First-principles data

Calculations on ordered MgSn0.5Si0.5N2 in I-4, #82 (under biaxial strain of +1.5% in the (100) plane) with LDA (remark: doubtful) yield a m_h* (harmonic average over directions) of 1.065 m_e.

In the lab, unstrained GeO2 (rutile, P42/mnm) shows a highest zone-centre phonon of 870 cm⁻¹ (single crystal, B2g, Raman). Calculations on tetragonal GeO2 (under biaxial strain of +1.5% in the (110) plane) with MACE-MPA-0 (machine-learned potential) (remark: without LO-TO splitting) yield a maximum zone-center phonon frequency (no LO-TO splitting) of 753 cm⁻¹.

With AM05, we obtain for La2YAlO6 in P-6m2, #187 (remark: doubtful) a m_h* (harmonic average over directions) of 2.401 m_e.

Calculations on ordered HfS0.75Se0.75Te0.5 in Pm, #6 with LDA yield a density of states within about 0.4 eV of the Fermi energy of 0.180 states/eV per atom.

With PBEsol, we obtain for CdTiSb2 in P3m1, #156 a mean carrier speed at the Fermi energy of 2.060 10⁵ m/s.

With PBE+U, we obtain for ZnCrAlO4 in Imma, #74 a maximum spin magnetic moment on a single atom of 2.940 μB.

Calculations on ordered ZnS0.4Se0.4Te0.2 in R3m, #160 with PBEsol yield a unit-cell edge length a of 3.969 Å, a lattice parameter c of 48.76 Å, a density of 5.067 g/cm³ and a mean nearest-neighbour distance of 2.395 Å.

Calculations on ordered Zr0.8Hf0.2S2 in Immm, #71 with LDA yield a density of states within about 0.4 eV of the Fermi energy of 0.345 states/eV per atom.

Calculations on Sr2RuSnO6 in P4/mmm, #123 with SevenNet-0 (machine-learned potential) (remark: without LO-TO splitting) yield a maximum zone-center phonon frequency (no LO-TO splitting) of 709 cm⁻¹.

With r2SCAN, we obtain for Mn2RhCoGe2 in P-6m2 a net magnetic moment μ of 1.35 μB per atom.

With LDA, we obtain for Si2CSn in R3m, #160 an atomic volume of 16.1 Å3/atom.

With PET-MAD-S 1.6 (machine-learned potential), we obtain for AgNaF2 in R-3m, #166 a heat of formation of -2.07 eV per atom.

As measured, BiFeO3 (perovskite) has a saturation moment per atom of 0.01 μB (in a saturating field, 5 K, weak ferromagnetism of canted antiferromagnet, epitaxial film, SQUID magnetometry). With r2SCAN, we obtain for T-phase BiFeO3 (under biaxial strain of +1.6% in the (001) plane) a net magnetic moment μ of 0.00 μB per atom.

With PET-OMat-S (machine-learned potential), we obtain for AuBiTe2 in P3m1, #156 an atomic volume of 37.9 Å3/atom.

Experimentally, SrZrO3 (Pm-3m) has a density of 5.48 g/cm³ (cubic, theoretical density) and a = 4.154 Å (cubic perovskite, high-temperature phase, stable above 1360 K). With PBE, we obtain for cubic perovskite SrZrO3 a density of 5.187 g/cm³, a mean nearest-neighbour distance of 2.259 Å, a unit-cell edge length a of 4.172 Å and a Zr-site bond length averaged over the 6 nearest neighbours of 2.086 Å.

With AM05, we obtain for B2 LaMg in Pm-3m a density of states within about 0.2 eV of the Fermi energy of 1.052 states/eV per atom and a mean carrier speed at the Fermi energy of 3.423 10⁵ m/s.

As measured, unstrained LiZnN (F-43m) has a band gap of 1.91 eV (at an unstated temperature). Calculations on LiZnN in F-43m, #216 (+1.6% biaxial strain parallel to (110), zero out-of-plane strain) with PBEsol yield a computed bandgap of 0.51 eV.

Calculations on Mg2SnGeO4 in Cm with rev-vdW-DF2 yield a shortest Ge–X distance (X in the first shell) of 1.926 Å and a longest Ge bond length in the first coordination shell of 2.263 Å.

With HSE06@PBE, we obtain for Mg2Cd4S3Se3 in P3m1, #156 (at a pressure of 4 GPa) a computed bandgap of 2.01 eV.

Calculations on MnSn3Te4 in Pm-3m, #221 with r2SCAN yield a net magnetic moment μ of 0.00 μB per atom.

With PBEsol, we obtain for ordered MgSe0.75Te0.25 in P3m1, #156 an atomic volume of 27.8 Å3/atom.

In experiments on unstrained CuGaO2 (R-3m), the volume is 11.32 Å³/atom (diffraction). Calculations on 2H-CuGaO2 (under biaxial strain of -1% in the (0001) plane) with PET-OMAD-S (machine-learned potential) yield an atomic volume of 10.7 Å3/atom.

Calculations on A15 Nb3Bi with r2SCAN (remark: doubtful) yield a density of states within about 0.2 eV of the Fermi energy of 0.362 states/eV per atom.

Calculations on Fe20B6Sn3 in Fm-3m, #225 with PBE yield a unit-cell edge length a of 10.83 Å.

With r2SCAN, we obtain for YB6 in Pm-3m, #221 (at the lattice parameters of LaB6) a frequency of the lowest Γ-point optical mode (negative values denote imaginary frequencies) of 88.11 cm⁻¹.

In experiments on unstrained Cs (Im-3m), the volume is 111.66 Å³/atom (78 K, diffraction). Calculations on Cs in Im-3m (-2.4% uniaxial strain along [001]) with vdW-DF2 yield an atomic volume of 85.5 Å3/atom.

Calculations on a free-standing 2D crystal of TaSnS4 with PBE yield an electron work function of 5.58 eV.

Experimentally, unstrained TiO2 (phase not stated) has a band gap of 3.0 eV (bulk). With HSE06, we obtain for TiO2 in Fm-3m, #225 (at the lattice parameters of ZrO2) a computed bandgap of 2.36 eV.

Calculations on Lu3CuS3Te2 in P-62m, #189 (under biaxial strain of +3% in the (10-10) plane) with PBEsol+D3 (remark: doubtful) yield a m_h* (harmonic average over directions) of 0.739 m_e.

Experimentally, unstrained ZnO (wurtzite, P63mc) has an electronic permittivity of 3.75. Calculations on rock salt ZnO in Fm-3m, #225 (under biaxial strain of -1% in the (110) plane) with PBE yield a frequency of the lowest Γ-point optical mode (negative values denote imaginary frequencies) of 205.7 cm⁻¹ and a direction-averaged optical dielectric constant of 5.476.

Calculations on ordered AgTa0.5Nb0.5O3 in R3, #146 with MACE-MPA-0 (machine-learned potential) yield an elastic stiffness constant C44 of 2.29 GPa and a Poisson's ratio ν_H in the Hill approximation of 0.425.

With PBE, we obtain for La2Y2Si3 in P-6m2 (at 1.5 GPa) an atomic volume of 30.6 Å3/atom.